Crystal	Space group	Case	Method	Remark	Highest phonon wavenumber at q = 0 (without LO–TO splitting) [cm⁻¹]	lab value
Fe$_{4}$PbSi$_{3}$	No. 146	-	MACE-MPA-0 (machine-learned potential)	without LO-TO splitting	352	-
PtS$_{2}$ (platinum(IV) sulfide)	No. 164	+1.6% uniaxial strain along [1-100]	PET-MAD-S 1.6+D3(BJ) (machine-learned potential)	doubtful: it relaxed to a cell whose proportions differ from the given one's by over 8%; without LO-TO splitting	349	PtS2 (P-3m1): highest zone-centre phonon = 343 cm⁻¹ (film, Raman)
CsBa2AsBr2	P-6m2	+1.5% biaxial strain in the (0001) plane, other dimensions held	DFT (PBE)	without LO-TO splitting	146	-
MoSSe	No. 186	+2.4% biaxial strain in the (0001) plane, other dimensions held	PBE+D3(BJ)	without LO-TO splitting	427	MoSSe (Janus 2H-type monolayer, P3m1): highest zone-centre phonon = 444 cm⁻¹ (monolayer, 10 K, Raman)
Ir$_{2}$Pt$_{2}$AlAs	No. 99	-	PET-MAD-S 1.6 (machine-learned potential)	without LO-TO splitting	459	-
cubic perovskite RbZnF3	Pm-3m	+1% biaxial strain in the (110) plane	DFT (PBEsol)	without LO-TO splitting	374	-
InGaS2	P4/mmm	-	DFT (PBE)	without LO-TO splitting	231	-
NaTlSb$_{2}$Se$_{4}$	No. 12	-1% uniaxial strain along [001]	DFT (PBEsol)	without LO-TO splitting	177	-